Simulation summary

Formula & Space group & Theory & Cell volume per atom [Å3/atom] & observed \\
\hline
lead hafnium zirconium oxide (PbHf7Zr8O32) & I-42m & r2SCAN & 11.3 & - \\
SrCa5Ge2Se4S4 & Cm & r²SCAN+rVV10 & 25.0 & - \\
ScUS3 & Cmcm & r2SCAN & 21.2 & - \\
NaCaLa4Pt6As6 & R-3 & PBEsol & 21.6 & - \\
Zr2O2SeS & P21 & r²SCAN+rVV10 & 16.0 & - \\
Sm-Hf-Rh compound SmHf2Rh3 & P4/mmm & r2SCAN & 18.6 & - \\
Mg3SSe2Te3Zn3 & P3m1 & HSE06 & 27.1 & - \\
CsGa3Hg4In2S6Se6 & P1 & r2SCAN & 27.1 & - \\
Th-Fe-Al compound ThFeAl & P-62m & r2SCAN & 20.0 & - \\
U-Co compound U6Co & I4/mcm & r2SCAN & 19.2 & - \\
cobalt ruthenium arsenide (CoRuAs) & P-62m & r2SCAN & 12.9 & - \\
KFeP2O7 (potassium iron(III) pyrophosphate) & P2_1/c & r²SCAN+U & 13.3 & volume 13.10 Å³/atom (diffraction) \\
tantalum nickel phosphide (TaNiP) & Pnma & PBEsol & 12.6 & - \\
delafossite CuScO2 & R-3m & HSEsol & 12.4 & volume 12.75 Å³/atom (diffraction) \\
Li-Cu-Al compound Li6CuAl2 & R-3m & r2SCAN & 15.3 & - \\
strontium lanthanum oxide (SrLa2O4) & Fd-3m & r2SCAN & 19.6 & - \\
bismuth gold indium oxide (Bi12AuIn19O48) & P1 & r²SCANh & 14.7 & - \\
BaO4Sr & P4/mmm & HSE06 & 15.4 & - \\
Al12BaCsLaLi4N16Sr & I-4 & r2SCAN & 12.0 & - \\
Ga2Mo3O12 (gallium molybdate) & Ia-3d & r²SCAN+U & 14.7 & - \\
Cs6In37Li6Sc47Te96 & P-3m1 & r²SCAN+rVV10 & 30.5 & - \\
W-Re-Rh compound W2ReRh3 & Pmma & r2SCAN & 14.4 & - \\
OsSi2 (osmium disilicide) & C2/m & r2SCAN & 14.1 & - \\
V2SiO4 & Pnma & r²SCAN+U & 11.1 & - \\